Calculated properties

Li2PaTe3 (C2/m) | r2SCAN+rVV10 | density of states effective mass for electrons 4.2 m0 | effective density of states for electrons at T = 300 K 2.2e+20 cm⁻³ | CB1–CB2 separation within the CBM spin channel 0.00 eV | hole DOS mass m_dh 31 m0 | valence band effective density of states N_v at 300 K 4.4e+21 cm⁻³ | energy offset ΔE to the next same-spin valence band 0.00 eV
C10H8O4 (P-1, No. 2) | r2SCAN+rVV10 | density of states effective mass for electrons 8.2 m0 | effective density of states for electrons at T = 300 K 5.8e+20 cm⁻³ | energy distance from the lowest conduction band to the next 0.17 eV | effective mass (holes) 9.2 m0 | hole DOS mass m_dh 9.4 m0 | valence band effective density of states N_v at 300 K 7.2e+20 cm⁻³
FeHo7I12 (R-3, No. 148) | r2SCAN+rVV10 | density of states effective mass for electrons 3.6 m0 | effective density of states for electrons at T = 300 K 1.7e+20 cm⁻³ | CB1–CB2 separation within the CBM spin channel 0.06 eV | energy offset to the CBM of the other spin channel 0.05 eV | effective mass (holes) 1.8 m0 | hole DOS mass m_dh 2.3 m0
C12H23PSe (P-1, No. 2) | r2SCAN+rVV10 | density of states effective mass for electrons 2.7 m0 | effective density of states for electrons at T = 300 K 1.1e+20 cm⁻³ | energy distance from the lowest conduction band to the next 0.01 eV | effective mass (holes) 25 m0 | hole DOS mass m_dh 15 m0 | valence band effective density of states N_v at 300 K 1.4e+21 cm⁻³
PaSc2Li2Se6 (C2/m, No. 12) | r2SCAN | density of states effective mass for electrons 1.1 m0 | effective density of states for electrons at T = 300 K 2.9e+19 cm⁻³ | CB1–CB2 separation within the CBM spin channel 0.22 eV | energy offset to the CBM of the other spin channel 0.09 eV | effective mass (holes) 49 m0 | hole DOS mass m_dh 14 m0
RbPO2F2 (Pnma) | r2SCAN | density of states effective mass for electrons 0.54 m0 | effective density of states for electrons at T = 300 K 1e+19 cm⁻³ | energy distance from the lowest conduction band to the next 1.80 eV | effective mass (holes) 14 m0 | hole DOS mass m_dh 16 m0 | valence band effective density of states N_v at 300 K 1.7e+21 cm⁻³
MnC2O4·2H2O (C2/c) | r2SCAN+U+rVV10 | density of states effective mass for electrons 2.9 m0 | effective density of states for electrons at T = 300 K 1.3e+20 cm⁻³ | CB1–CB2 separation within the CBM spin channel 0.07 eV | effective mass (holes) 18 m0 | hole DOS mass m_dh 13 m0 | valence band effective density of states N_v at 300 K 1.2e+21 cm⁻³
BaAu2GeTe2S2 (C2) | r2SCAN+rVV10 | density of states effective mass for electrons 0.87 m0 | effective density of states for electrons at T = 300 K 2e+19 cm⁻³ | energy distance from the lowest conduction band to the next 1.54 eV | effective mass (holes) 0.90 m0 | hole DOS mass m_dh 1.5 m0 | valence band effective density of states N_v at 300 K 4.7e+19 cm⁻³
CrInO3 (Pnma, No. 62) | r2SCAN+U | density of states effective mass for electrons 0.35 m0 | effective density of states for electrons at T = 300 K 5.3e+18 cm⁻³ | CB1–CB2 separation within the CBM spin channel 0.97 eV | effective mass (holes) 3.5 m0 | hole DOS mass m_dh 3.9 m0 | valence band effective density of states N_v at 300 K 1.9e+20 cm⁻³
SrAs (Pbca, No. 61) | r2SCAN+rVV10 | density of states effective mass for electrons 0.67 m0 | effective density of states for electrons at T = 300 K 1.4e+19 cm⁻³ | energy distance from the lowest conduction band to the next 0.00 eV | effective mass (holes) 0.91 m0 | hole DOS mass m_dh 1.3 m0 | valence band effective density of states N_v at 300 K 3.6e+19 cm⁻³
MoFrCl6 (C2/c, No. 15) | r2SCAN+U+rVV10 | density of states effective mass for electrons 2.8 m0 | effective density of states for electrons at T = 300 K 1.2e+20 cm⁻³ | CB1–CB2 separation within the CBM spin channel 0.00 eV | energy offset to the CBM of the other spin channel 0.74 eV | effective mass (holes) 3.0 m0 | hole DOS mass m_dh 1.9 m0
Na3NdY2S6 (C2/m) | r2SCAN | density of states effective mass for electrons 1.4 m0 | effective density of states for electrons at T = 300 K 4.2e+19 cm⁻³ | energy distance from the lowest conduction band to the next 0.38 eV | effective mass (holes) 1.3 m0 | hole DOS mass m_dh 2.9 m0 | valence band effective density of states N_v at 300 K 1.3e+20 cm⁻³
UCrCsO6 (P21/c, No. 14) | r2SCAN+U | density of states effective mass for electrons 17 m0 | effective density of states for electrons at T = 300 K 1.8e+21 cm⁻³ | CB1–CB2 separation within the CBM spin channel 0.03 eV | effective mass (holes) 33 m0 | hole DOS mass m_dh 15 m0 | valence band effective density of states N_v at 300 K 1.5e+21 cm⁻³
Cu2In2Te3S (C2) | r2SCAN+rVV10 | density of states effective mass for electrons 0.072 m0 | effective density of states for electrons at T = 300 K 4.8e+17 cm⁻³ | energy distance from the lowest conduction band to the next 1.02 eV | effective mass (holes) 0.65 m0 | hole DOS mass m_dh 1.3 m0 | valence band effective density of states N_v at 300 K 3.6e+19 cm⁻³
Cs3BAs2 (C2/c, No. 15) | r2SCAN+rVV10 | density of states effective mass for electrons 1.2 m0 | effective density of states for electrons at T = 300 K 3.4e+19 cm⁻³ | energy distance from the lowest conduction band to the next 0.26 eV | effective mass (holes) 3.1 m0 | hole DOS mass m_dh 5.8 m0 | valence band effective density of states N_v at 300 K 3.5e+20 cm⁻³
C5H8N2S (Cmcm, No. 63) | r2SCAN+rVV10 | density of states effective mass for electrons 1.6 m0 | effective density of states for electrons at T = 300 K 4.9e+19 cm⁻³ | energy distance from the lowest conduction band to the next 0.64 eV | effective mass (holes) 2.0 m0 | hole DOS mass m_dh 2.2 m0 | valence band effective density of states N_v at 300 K 7.9e+19 cm⁻³
Tl2H2F5 (P-1, No. 2) | r2SCAN | density of states effective mass for electrons 3.5 m0 | effective density of states for electrons at T = 300 K 1.7e+20 cm⁻³ | energy distance from the lowest conduction band to the next 2.51 eV | effective mass (holes) 5.0 m0 | hole DOS mass m_dh 9.6 m0 | valence band effective density of states N_v at 300 K 7.5e+20 cm⁻³
ZnBiLiO4 (Imma, No. 74) | r2SCAN | density of states effective mass for electrons 0.42 m0 | effective density of states for electrons at T = 300 K 6.8e+18 cm⁻³ | energy distance from the lowest conduction band to the next 1.31 eV | effective mass (holes) 2.0 m0 | hole DOS mass m_dh 4.2 m0 | valence band effective density of states N_v at 300 K 2.2e+20 cm⁻³
Zn2BaRb2O4 (C2/m, No. 12) | r2SCAN | density of states effective mass for electrons 0.41 m0 | effective density of states for electrons at T = 300 K 6.5e+18 cm⁻³ | energy distance from the lowest conduction band to the next 2.37 eV | effective mass (holes) 2.7 m0 | hole DOS mass m_dh 5.4 m0 | valence band effective density of states N_v at 300 K 3.2e+20 cm⁻³
K2Pb(CO3)2 (R-3m) | r2SCAN | density of states effective mass for electrons 1.4 m0 | effective density of states for electrons at T = 300 K 4.1e+19 cm⁻³ | energy distance from the lowest conduction band to the next 1.94 eV | effective mass (holes) 2.6 m0 | hole DOS mass m_dh 3.6 m0 | valence band effective density of states N_v at 300 K 1.7e+20 cm⁻³
Li8NaNSe3 (Pm-3m, No. 221) | r2SCAN | density of states effective mass for electrons 0.59 m0 | effective density of states for electrons at T = 300 K 1.2e+19 cm⁻³ | energy distance from the lowest conduction band to the next 0.00 eV | effective mass (holes) 1.4 m0 | hole DOS mass m_dh 4.3 m0 | valence band effective density of states N_v at 300 K 2.2e+20 cm⁻³
InPdKCl6 (P312, No. 149) | r2SCAN+rVV10 | density of states effective mass for electrons 11 m0 | effective density of states for electrons at T = 300 K 9.7e+20 cm⁻³ | CB1–CB2 separation within the CBM spin channel 0.00 eV | effective mass (holes) 27 m0 | hole DOS mass m_dh 17 m0 | valence band effective density of states N_v at 300 K 1.7e+21 cm⁻³
InBa3P3 (Pnma, No. 62) | r2SCAN+rVV10 | density of states effective mass for electrons 0.57 m0 | effective density of states for electrons at T = 300 K 1.1e+19 cm⁻³ | energy distance from the lowest conduction band to the next 0.13 eV | effective mass (holes) 1.1 m0 | hole DOS mass m_dh 1.6 m0 | valence band effective density of states N_v at 300 K 5.2e+19 cm⁻³
Pb2CaSrBr8 (P2/m, No. 10) | r2SCAN+rVV10 | density of states effective mass for electrons 1.3 m0 | effective density of states for electrons at T = 300 K 3.8e+19 cm⁻³ | energy distance from the lowest conduction band to the next 0.43 eV | effective mass (holes) 1.4 m0 | hole DOS mass m_dh 2.4 m0 | valence band effective density of states N_v at 300 K 9.6e+19 cm⁻³
CsS2O4 (P21/c) | r2SCAN | density of states effective mass for electrons 20 m0 | effective density of states for electrons at T = 300 K 2.2e+21 cm⁻³ | energy distance from the lowest conduction band to the next 0.00 eV | effective mass (holes) 9.6 m0 | hole DOS mass m_dh 7.9 m0 | valence band effective density of states N_v at 300 K 5.6e+20 cm⁻³
CrCoSbO6 (P42nm, No. 102) | r2SCAN+U | density of states effective mass for electrons 12 m0 | effective density of states for electrons at T = 300 K 1.1e+21 cm⁻³ | CB1–CB2 separation within the CBM spin channel 0.00 eV | effective mass (holes) 8.9 m0 | hole DOS mass m_dh 13 m0 | valence band effective density of states N_v at 300 K 1.1e+21 cm⁻³
RbPbBr2Cl (I4/mcm) | r2SCAN+rVV10 | density of states effective mass for electrons 0.60 m0 | effective density of states for electrons at T = 300 K 1.2e+19 cm⁻³ | energy distance from the lowest conduction band to the next 0.00 eV | effective mass (holes) 0.29 m0 | hole DOS mass m_dh 0.28 m0 | valence band effective density of states N_v at 300 K 3.7e+18 cm⁻³
delta-gallium selenide (P63mc, No. 186) | r2SCAN+rVV10 | density of states effective mass for electrons 0.40 m0 | effective density of states for electrons at T = 300 K 6.4e+18 cm⁻³ | energy distance from the lowest conduction band to the next 0.01 eV | effective mass (holes) 0.38 m0 | hole DOS mass m_dh 0.74 m0 | valence band effective density of states N_v at 300 K 1.6e+19 cm⁻³ [lab value: GaSe (P63mc): hole mass = 1.17 m_e (film, 3 layers, in the basal plane, room-temperature ARPES)]
NaMnSi2O6 (C2/c) | r2SCAN+U | density of states effective mass for electrons 1.6 m0 | effective density of states for electrons at T = 300 K 5.2e+19 cm⁻³ | CB1–CB2 separation within the CBM spin channel 0.00 eV | energy offset to the CBM of the other spin channel 2.23 eV | effective mass (holes) 6.0 m0 | hole DOS mass m_dh 5.7 m0
hexagonal lanthanum chloride | r2SCAN+rVV10 | density of states effective mass for electrons 28 m0 | effective density of states for electrons at T = 300 K 3.8e+21 cm⁻³ | energy distance from the lowest conduction band to the next 0.00 eV | effective mass (holes) 2.5 m0 | hole DOS mass m_dh 6.4 m0 | valence band effective density of states N_v at 300 K 4.1e+20 cm⁻³
Cr2MnKO8 (P-1, No. 2) | r2SCAN+U | density of states effective mass for electrons 13 m0 | effective density of states for electrons at T = 300 K 1.2e+21 cm⁻³ | CB1–CB2 separation within the CBM spin channel 0.57 eV | effective mass (holes) 6.5 m0 | hole DOS mass m_dh 5.3 m0 | valence band effective density of states N_v at 300 K 3e+20 cm⁻³
Li2HgSI2 (Cmc21) | r2SCAN+rVV10 | density of states effective mass for electrons 0.76 m0 | effective density of states for electrons at T = 300 K 1.6e+19 cm⁻³ | energy distance from the lowest conduction band to the next 0.24 eV | effective mass (holes) 2.6 m0 | hole DOS mass m_dh 5.2 m0 | valence band effective density of states N_v at 300 K 2.9e+20 cm⁻³